Co2NiCuAl4 (space group Pmm2) was studied in DFT-HSE06, where its calculated band gap equals 0.00 eV.
Experimentally, Sn4SSe3 (alloy, Pnma) has a band gap of 0.94 eV (300 K). Within rev-vdW-DF2, Sn4SSe3 (space group Pm) is found to have a calculated band gap of 0.72 eV.